Simulation summary

Task: estimate the r2SCAN result for CoPdNi2 (space group R3m).
Answer: net magnetic moment μ 0.92 μB per atom

Q: What does PBEsol give for Rh2Pd13 (space group P-1)?
A: The net magnetic moment μ is 0.05 μB per atom.

Task: estimate the r2SCAN result for Ti4Zr2CoRh5 (space group I4/mmm).
Answer: net magnetic moment μ 0.10 μB per atom

Task: estimate the HSE12 result for the (100) face of MnCoGa (space group I4mm) (5.9 Å thick).
Answer: net magnetic moment μ 1.95 μB per atom

Task: estimate the SOGGA result for the (101) face of ScCr2Ga4 (space group I4/mmm) (7.8 Å thick) (remark: doubtful).
Answer: net magnetic moment μ 0.07 μB per atom

Task: estimate the PBEsol result for the (11-20) face of RhCo (space group P-3m1) (7.8 Å thick).
Answer: net magnetic moment μ 0.89 μB per atom

Q: What does HSE06 give for a (001) film of Co2Pt (about 11 Å thick, with Ni for the outermost Co)?
A: The net magnetic moment μ is 1.31 μB per atom.

Q: What does LDA+U give for FeHgO (space group C2/m)?
A: The net magnetic moment μ is 1.18 μB per atom.

Q: What does r2SCAN-L give for MnFe (space group R-3m)?
A: The net magnetic moment μ is 1.53 μB per atom.

Q: What does HSE06 give for the (001) face of NiTi2O5 (space group Cmcm) (14.8 Å thick)?
A: The net magnetic moment μ is 0.25 μB per atom.

Q: What does PBEsol give for the (010) face of AgSnCrSe3 (space group Cmcm) (14.4 Å thick)?
A: The net magnetic moment μ is 0.50 μB per atom.

Task: estimate the PBEsol result for Mg3MnO4 (space group I4/mmm) (remark: not the ground state).
Answer: net magnetic moment μ 0.62 μB per atom

Q: What does PBEsol give for a (0001) film of CoNi3Cu2 (about 12 Å thick)?
A: The net magnetic moment μ is 0.53 μB per atom.

Q: What does HSE06 give for a (110) film of OsAl (about 11 Å thick, with Fe for the outermost Os)?
A: The net magnetic moment μ is 0.53 μB per atom.

Task: estimate the BEEF-vdW result for FeZn2 (space group I41/amd).
Answer: net magnetic moment μ 0.71 μB per atom

Q: What does HSE06 give for MgV2O5 (space group Cmcm)?
A: The net magnetic moment μ is 0.25 μB per atom.

Q: What does HSE06 give for the (001) face of CsVSe2 (space group C2/c) (10.6 Å thick) (remark: doubtful: the run may have ended in a false, metastable or unconverged electronic or spin state)?
A: The net magnetic moment μ is 0.38 μB per atom.

Q: What does TM give for Ru4Co5 (space group I4/mmm) (remark: doubtful)?
A: The net magnetic moment μ is 0.16 μB per atom.

Task: estimate the r2SCAN result for a freestanding sheet of Li2IrCl6 (space group R-3) (2 layers thick).
Answer: net magnetic moment μ 0.11 μB per atom

Measurements on DyOCl (P4/nmm) find a saturation moment per atom of 3.067 μB (tetragonal PbFCl-type, single crystal, in a saturating field, along a, 2 K, magnetometry).
Q: What does mTASK give for DyOCl (space group P4/nmm)?
A: The net magnetic moment μ is 1.67 μB per atom.

Task: estimate the AM05 result for the (001) surface of Co5Ni2 (space group C2/m) (10.8 Å film).
Answer: net magnetic moment μ 1.41 μB per atom

Q: What does HSE06 give for AgCo2NiF8 (space group Cmmm) (remark: not the ground state)?
A: The net magnetic moment μ is 0.75 μB per atom.

Task: estimate the HSE12s result for the (110) face of L21 NbCo2Al (4.2 Å thick).
Answer: net magnetic moment μ 0.50 μB per atom

Task: estimate the HSE06 result for the (001) face of Mn2Pt6Ni (space group Fmmm) (17.4 Å thick) (remark: not the ground state).
Answer: net magnetic moment μ 1.22 μB per atom